Computed values

1. GeB2O4 (Pbcn): r2SCAN atomic volume 10.9 Å³ per atom
2. Na3AgO2 (Ibam): HSE06 atomic volume 14.6 Å³ per atom; vs expt.: volume = 14.74 Å³/atom (diffraction)
3. LaC9 (Amm2): r2SCAN+rVV10 atomic volume 11.1 Å³ per atom
4. Ba2Bi2O5 (Pbam): HSEsol heat of formation -1.95 eV/atom
5. Ca2HfTiO6 (P21/m): r2SCAN net spin moment 0.00 μB/atom
6. Rb3LuF6 (Ia-3): r2SCAN+rVV10 calculated bandgap energy 5.10 eV
7. Bi5GaGeSi5O21 (P1): B3LYP atomic volume 13.6 Å³ per atom
8. ThPt5Si (P4/mmm): r2SCAN bulk modulus B_0 201 GPa
9. La7PdTa7MoO32 (P1): r2SCAN atomic volume 13.6 Å³ per atom
10. Ni8Zn3Si13 (F-43m): r2SCAN modulus of elasticity in shear 63 GPa, E 168 GPa
11. Ca2Nb2O7 (Fd-3m): r2SCAN heat of formation -3.16 eV/atom; vs expt.: Ca2Nb2O7 (P21): formation enthalpy = -3346 kJ/mol (298.15 K)
12. Sc2SiAs (Cmcm): RPA on RPBE's orbitals, for r2SCAN+rVV10's lowest face RPA surface energy 0.97 J m⁻²